First-principles data

Formula & Symmetry & System & Functional & Remark & Result & expt. \\
\hline
MoTlBr6 & Fm-3m & - & r2SCAN meta-GGA & - & energy of formation -0.72 eV per atom & - \\
SrCu₂Se₄ & I4₁/a, No. 88 & +3.6% biaxial strain in the (001) plane & r2SCAN meta-GGA & - & volume 25.4 Å³ per atom & - \\
Mn₂Ga₂AlIn & Cm, No. 8 & - & r2SCAN meta-GGA & doubtful & volume 17.7 Å³ per atom & - \\
Mg₂TaN₃ & C2/c, No. 15 & +1.5% uniaxial strain along [010] & DFT-LDA & - & hole mass (harmonic mean over directions) 0.597 m_e & - \\
InBSbAs & Pmm2 & - & r2SCAN meta-GGA & - & density 5.789 g/cm³; mean distance to the nearest neighbour 2.375 Å; lattice constant a 3.897 Å; lattice constant b 3.967 Å; lattice constant c 17.94 Å; mean distance from the B site to its 4 nearest neighbours 2.293 Å & - \\
KCrS₂O₈ & P3̄, No. 147 & - & MACE-MPA-0 (machine-learned potential) & - & shear modulus (Hill average) 25.88 GPa; Young's modulus (Hill average) 62.06 GPa; elastic constant C11 89.13 GPa; elastic constant C12 7.17 GPa; elastic constant C13 17.60 GPa; elastic constant C33 51.95 GPa & - \\
Ga₃Se₂S & P3m1, No. 156 & -0.75% biaxial strain in the (0001) plane & HSE06+D3 & - & volume 23.8 Å³ per atom & - \\
Mo₃V & Cmcm, No. 63 & - & GGA-PBEsol & - & density of states within about 0.2 eV of the Fermi level 0.560 states/eV per atom & - \\
LaAuO2 & Pnnm & +1% biaxial strain in the (010) plane & optB88-vdW & doubtful & hole mass (harmonic mean over directions) 1.046 m_e & - \\
HfSi2O6 & C222 & - & GGA-PBEsol & - & mean electron mass 0.57 electron masses & - \\
KCdCO₃F & P6̄m2, No. 187 & at 1.5 GPa & PET-MAD-S 1.6 (machine-learned potential) & - & volume 13.6 Å³ per atom & KCdCO3F (P-6m2) at ambient pressure: volume = 14.44 Å³/atom (293 K, diffraction) \\
InAgTeSe & P2/m, No. 10 & - & PET-MAD-S 1.6 (machine-learned potential) & without LO-TO splitting & top optical phonon 175 cm⁻¹ & - \\
lanthanum hexaboride & Pm3̄m, No. 221 & - & r2SCAN meta-GGA & - & density of states within about 0.2 eV of the Fermi level 0.124 states/eV per atom; shear modulus (Hill average) 139.9 GPa; Young's modulus (Hill average) 333.5 GPa; elastic constant C11 493.3 GPa; elastic constant C12 23.73 GPa; elastic constant C44 97.63 GPa & Young's modulus = 488 GPa, C11 = 474 GPa (single crystal, 200 K, ultrasonic), C12 = 18 GPa (single crystal, 200 K, ultrasonic), C44 = 90.1 GPa (single crystal, 300 K, sound velocity) \\
Pd₅PtSn₈ & P2/m, No. 10 & +2.4% shear strain between [001] and [010] & SevenNet-l3i5 (machine-learned potential) & - & energy relative to the unstrained cell 0.796 meV/atom; shear stress 0.488 GPa & - \\
Na₂La₂BiCl₅ & I4/mmm, No. 139 & - & GW (G₀W₀@HSE06) & - & calculated smallest direct gap 0.770 eV & - \\
Cs4RbAuO2Se & P4/mmm & - & HSE06 hybrid DFT & - & density 4.627 g/cm³; mean distance to the nearest neighbour 2.719 Å; lattice constant a 5.932 Å; lattice constant c 9.435 Å; mean distance from the Au site to its 2 nearest neighbours 2.003 Å & - \\
lithium ruthenate & C2/c, No. 15 & C2 order with 56% unlike pairs & GGA-PBEsol & doubtful & energy relative to the Immm order 3.478 meV/atom & - \\
K₂AuI₃Br₂ & P1̄, No. 2 & - & HSE06 hybrid DFT & - & calculated smallest direct gap 0.708 eV & - \\
H₈TiN₂F₆ & P3̄m1, No. 164 & at 2 GPa & HSE06+D3 & - & volume 7.9 Å³ per atom & H8TiN2F6 (P-3m1) at ambient pressure: volume = 8.39 Å³/atom (diffraction) \\
Fe3PtNi2 & Pmma & - & GGA-PBEsol & - & lattice constant a 3.635 Å; lattice constant b 3.625 Å; lattice constant c 10.65 Å; density 11.36 g/cm³; mean distance to the nearest neighbour 2.498 Å & - \\
silicon ditelluride & I4/mcm, No. 140 & at 1.5 GPa & GGA-PBEsol & - & volume 24.3 Å³ per atom & - \\
LaCuAuSn2 & I-4m2 & on the lattice of LaCuAuGe2 & vdW-DF3-opt1 & - & calculated band gap 0.00 eV & - \\
Nd2CuO4 & I4/mmm & on the lattice of Dy2CuO4 & r2SCAN meta-GGA & - & density of states within about 0.2 eV of the Fermi level 0.458 states/eV per atom; spin polarisation near the Fermi level 83.82 %; largest spin moment on one atom 2.564 μB & Nd2CuO4 (I4/mmm): ordered moment = 1.3 μB (for Nd, roughly, at 0.4 K, by neutron scattering, on a single crystal) \\
ordered Cd₀.₅Zn₀.₅Te & R3m, No. 160 & -3% biaxial strain in the (0001) plane & optB88-vdW & - & volume 31.8 Å³ per atom & - \\
cinnabar (mercury sulfide) & - & at 1.5 GPa & DFT-LDA & - & volume 19.8 Å³ per atom & HgS (P3221) at ambient pressure: volume = 23.55 Å³/atom (diffraction) \\
Rb₅AgO₂S & P4/mmm, No. 123 & - & evGW@r2SCAN & - & calculated smallest direct gap 3.617 eV & - \\
Cs₂BaPb₂Te₄ & C2/m, No. 12 & +2.4% shear strain between [001] and [010] & DFT-LDA & - & mean electron mass 0.26 electron masses & - \\
AlBNSb & P3m1 & at 2 GPa & rev-vdW-DF2 & - & density of states within about 0.4 eV of the Fermi level 0.157 states/eV per atom & - \\
Fe₂CoGe & P4/mmm, No. 123 & - & HSE06 hybrid DFT & - & density of states within about 0.2 eV of the Fermi level 0.268 states/eV per atom; spin polarisation near the Fermi level -13.20 %; largest spin moment on one atom 3.215 μB & - \\
Ti₄Co₈Sn₃Si & R3̄m, No. 166 & - & GGA-PBEsol & - & net moment 0.49 μB per atom & - \\
Fr₂KScCl₆ & Fm3̄m, No. 225 & on the lattice of Fr2KAlCl6 & r2SCAN meta-GGA & - & median energy of the optical transitions 10.58 eV & - \\
Sr₂MgSe₃ & P3̄m1, No. 164 & - & DFT-LDA & - & mean electron mass 0.38 electron masses & - \\